First-principles data

Y4GeTe3 (space group Cmmm) was studied in HSE06, where its calculated band gap equals 0.00 eV.
Within HSE06, Fr2KCrF6 (space group Fm-3m) is found to have a calculated band gap of 5.87 eV.
Within HSE06, La3CF5 (space group C2/c) is found to have a calculated band gap of 3.14 eV.
Within r2SCAN+rVV10, CsBi2Br7 (space group P-1) is found to have a calculated band gap of 3.19 eV.
Cs2AgNbS4 (space group Fddd) was studied in HSE06, where its calculated band gap equals 3.17 eV.
Within HSE06, SrAu4Ga2Sn (space group R-3m) is found to have a calculated band gap of 0.00 eV.
NiRhPt (space group Cmcm) was studied in r2SCAN, where its calculated band gap equals 0.00 eV.
Within HSE06, CrVO3 (space group P1) is found to have a calculated band gap of 2.58 eV.
Within HSE06, Ba3IrO7 (space group P4/mbm) is found to have a calculated band gap of 0.26 eV.
Within HSE06, TlIrO3 (space group R-3) is found to have a calculated band gap of 0.75 eV.
Within HSE06, Ca8As5Cl (space group I-4) is found to have a calculated band gap of 2.03 eV.
Rh3Ir (space group I4/mmm) was studied in r2SCAN, where its calculated band gap equals 0.00 eV.
TlPHSe3 (space group C2/m) was studied in HSE06, where its calculated band gap equals 1.74 eV.
Pd2PtTe4 (space group C2/m) was studied in HSE06, where its calculated band gap equals 0.00 eV.
Within HSE06, cubic CaTiO3 (space group Pm-3m) is found to have a calculated band gap of 3.41 eV. Experimentally, CaTiO3 (Pnma) has a band gap of 3.51 eV (powder, 295 K, UV-vis).
LaYAc2O6 (space group P21/c) was studied in r2SCAN, where its calculated band gap equals 4.68 eV.
MgIn5Te8 (space group C2) was studied in r2SCAN+rVV10, where its calculated band gap equals 0.00 eV.
Within r2SCAN, Fe2Ni6Cu (space group C2/m) is found to have a calculated band gap of 0.00 eV.
spinel HgCr2Se4 was studied in HSE06, where its calculated band gap equals 0.45 eV. When it is measured, the band gap is 0.3 eV (20 K, ARPES).
Ce5AmP6 (space group C2/m) was studied in HSE06, where its calculated band gap equals 0.00 eV.
CuTaO3 (space group C2/m) was studied in HSE06, where its calculated band gap equals 2.88 eV. As measured, CuTaO3 (R-3c) has a band gap of 2.23 eV (powder, diffuse reflectance).
Within HSE06, Tl2NdSmSe4 (space group P2/m) (remark: 4f levels left out) is found to have a calculated band gap of 1.62 eV.
Within r2SCAN, WMo2Al (space group Ama2) is found to have a calculated band gap of 0.00 eV.
Within r2SCAN+rVV10, C18H20CuN2O10S2 (space group P-1) is found to have a calculated band gap of 1.86 eV.
Ca6AuBi5 (space group Cmmm) was studied in r2SCAN+rVV10, where its calculated band gap equals 0.00 eV.
Zr2Se3 (space group Cc) was studied in HSE06, where its calculated band gap equals 0.00 eV.
Mn3Sn(PO4)4 (space group Pm) was studied in HSE06, where its calculated band gap equals 1.10 eV.
MgAl2S4 (space group R-3m) was studied in GW (G₀W₀@r2SCAN), where its calculated band gap equals 3.91 eV. Experimentally, MgAl2S4 (Pnma) has a band gap of 4.33 eV (single crystal, 13 K, optical absorption).
Sc2HfS4 (space group Cmmm) was studied in HSE06, where its calculated band gap equals 0.00 eV.
Cr2As3 (space group C2/m) was studied in HSE06, where its calculated band gap equals 0.00 eV.
Pr7AlBr12 (space group R-3) was studied in HSE06 (remark: 4f levels left out), where its calculated band gap equals 0.00 eV.
Within HSE06, Fr3La(PO4)2 (space group P-3m1) is found to have a calculated band gap of 5.86 eV.